Within DFT-r2SCAN, As₄BaMg₄Sr in C2/m is found to have an average volume per atom of 26.0 Å³ per atom.
Within DFT-PBEsol, B₆ScW₂ in P6/mmm (remark: doubtful) is found to have a density of states within about 0.2 eV of the Fermi energy of 0.356 states/eV per atom.
Within DFT-HSE06, Sr2CdO3 in Imm2 (+2.4% biaxial strain in the (001) plane) is found to have an average volume per atom of 16.3 Å³ per atom.
C₅Ti₄Zr in I4/m (on the lattice of TaTi4C5) was studied in DFT-PBEsol, where its bulk resistivity at room temperature equals 13.5 μΩ·cm.
Within HSE03, Pd₂Pt in Cmcm (remark: doubtful: it relaxed to a cell whose proportions differ from the given one's by over 8%) is found to have a calculated band gap of 0.00 eV.
Au₃Pt in P4/mmm was studied in DFT-PBEsol, where its lowest optical phonon frequency at Γ (imaginary shown as negative) equals 62.41 cm-1.
BiNi₆V in P4/mmm was studied in WC (remark: doubtful: the average over energy may be far from the value at the Fermi level itself, and can even change the other way), where its density of states within about 0.2 eV of the Fermi energy equals 0.832 states/eV per atom.
Within DFT-HSE06, C15b Ni₅Zr is found to have an E_f of -0.33 eV/atom. Experimentally, it has a formation enthalpy of -210 kJ/mol, or -0.362 eV per atom.
Within optB88-vdW, Mo₂S₅Se₃Ti₂ in P3m1 (+3.38% shear strain between [11-20] and [1-100]) is found to have a density of states within about 0.4 eV of the Fermi energy of 0.284 states/eV per atom.
Within PET-OMAD-S (machine-learned potential), O₆Si₂Zr in P3̄1m is found to have a G_VRH of 138.7 GPa, a Hill Young's modulus E_H of 350.6 GPa, a C11 of 471.8 GPa, a C12 of 162.4 GPa, a C13 of 150.3 GPa and a C33 of 375.0 GPa.
InLaS₂ in R3̄m was studied in WC, where its bulk modulus equals 47 GPa.
Cd₄Mg₂SSe₄Te in C2/m was studied in DFT-r2SCAN, where its maximum zone-centre vibrational frequency of the computational cell equals 230.3 cm-1.
Al₂InP₃ in I4̄m2 was studied in DFT-r2SCAN, where its a-axis lattice constant equals 3.965 Å, its c-axis lattice parameter equals 16.86 Å, its volumetric mass density equals 3.280 g/cm³, its avg. NN distance r_NN equals 2.404 Å, its shortest Al–neighbor distance in the first coordination shell equals 2.377 Å and its longest Al–neighbour distance in the first coordination sphere equals 2.390 Å.
Ni6In2C in Fm-3m was studied in DFT (LDA), where its density of states within about 0.2 eV of the Fermi energy equals 0.638 states/eV per atom.
Within DFT-HSE06, ScInGa2N4 in R-3m (+1.2% biaxial strain in the (0001) plane) is found to have a calculated band gap of 2.53 eV.
Cl₂H₅N in Imm2 (at 8 GPa) was studied in r²SCAN+D3(BJ) (remark: without LO-TO splitting), where its ω_max(Γ) equals 3300 cm-1.
GdI₆In₂Rb in R3 was studied in DFT-PBEsol, where its volumetric mass density equals 4.486 g/cm³, its avg. NN distance r_NN equals 3.152 Å, its a-axis lattice constant equals 8.480 Å, its c-axis lattice parameter equals 22.00 Å and its mean Gd-site bond distance (CN = 6) equals 3.039 Å.
Within mBEEF, CsRb2KAu2Bi2 in Pm is found to have an average electron effective mass of 0.27 m_e.
Within SOGGA, MoRh₂W in P4/mmm is found to have an elastic-constant Debye temperature T_D of 478.6 K.
Within DFT-HSE06, NbPSi in P4/nmm (+4.5% shear strain between [001] and [110]) (remark: without LO-TO splitting) is found to have an ω_max(Γ) of 474 cm-1.
lithium oxide (Li₂O) in Fm3̄m (+1.5% uniaxial strain along [001]) was studied in DFT-PBEsol (remark: without LO-TO splitting), where its ω_max(Γ) equals 536 cm-1. In experiments on unstrained Li2O (antifluorite, Fm-3m), the highest zone-centre phonon is 520 cm⁻¹ (powder, Raman spectroscopy).
Within r²SCAN+SOC, Ba2Cu3 in R-3m is found to have an E_f of 0.08 eV/atom.
Within DFT-HSE06, Ga5P4As in I-4m2 is found to have a calculated E_g^dir of 2.197 eV. When GaP0.8As0.2 (alloy, F-43m) is measured, the smallest direct gap is 2.44 eV (polycrystal, 1e+17 carriers per cm³, 300 K, electroreflectance).
Within DFT-PBEsol, Ir₂SrZn in R3̄m is found to have a density of states within about 0.2 eV of the Fermi energy of 0.825 states/eV per atom, a mean magnitude of the group velocity on the Fermi surface of 2.524 10⁵ m/s, a G_VRH of 36.68 GPa, a Hill Young's modulus E_H of 97.63 GPa, a C11 of 278.3 GPa and a C12 of 110.0 GPa.